First-principles data

formula, space group, system, method, cell volume per atom [Å3/atom], experiment
trigonal InB3Al2N6, P3m1, -, GGA-PBE, 9.1, -
SiBr4, P21/c, +0.75% uniaxial strain along [001], DFT-LDA, 30.1, "unstrained SiBr4 (P21/c): volume 33.91 Å³/atom (147 K, diffraction)"
K5PS4Cl2, Amm2, -, GGA-PBEsol, 30.0, -
orthorhombic Mo4TaTi, Amm2, +0.8% uniaxial strain along [001], PET-OMat-S (machine-learned potential), 16.2, -